Computed values

- BiO6Pb2Ta in Amm2, orthorhombic: HSE06@PBE calculated band gap 2.4 eV
- InAlN2 in I-42d, +1.2% biaxial strain in the (001) plane: HSE06@PBE calculated band gap 2.4 eV; vs experimental value: Al0.5In0.5N (alloy, wurtzite, P63mc): optical gap = 2.56 eV (film, sputtered on sapphire, degenerate n-type 10^20-10^21 cm-3, Burstein-Moss shifted)
- Mo4SSe7 in P3m1, trigonal, (0001) in-plane biaxial strain of -1.6%: HSE06@PBE calculated band gap 1.1 eV
- Ga3AlO6 in Cm: HSE06@PBE calculated band gap 4.2 eV; vs experimental value: Al0.5Ga1.5O3 (alloy, monoclinic beta, C2/m): band gap = 5.15 eV (film, XPS energy loss onset)
- GeO4Si in P21, monoclinic, under 4 GPa: HSE06@PBE calculated band gap 6.5 eV
- SnZnS2 in I4/mcm, on the lattice of SnZnSe2: r2SCAN calculated band gap 0.0 eV
- B2 ClRb, (110) in-plane biaxial strain of +1%: HSE06@PBE calculated band gap 6.4 eV; vs experimental value: unstrained ClRb (NaCl type, Fm-3m): band gap = 8.2 eV
- Ga4TeSe3 in P3m1: PBE+D3(BJ) calculated band gap 0.5 eV
- CrN in I4/mmm, -4.5% biaxial strain in the (001) plane: LDA calculated band gap 0.0 eV
- BiGe2SbTe5 in P3m1, trigonal: LDA calculated band gap 0.2 eV
- La2O6SrZr in P21/c, monoclinic, keeping the BaLa2ZrO6 lattice: PBEsol calculated band gap 2.6 eV
- Al2Ca in I4/mmm, tetragonal, keeping the CaMg2 lattice: PBEsol calculated band gap 0.0 eV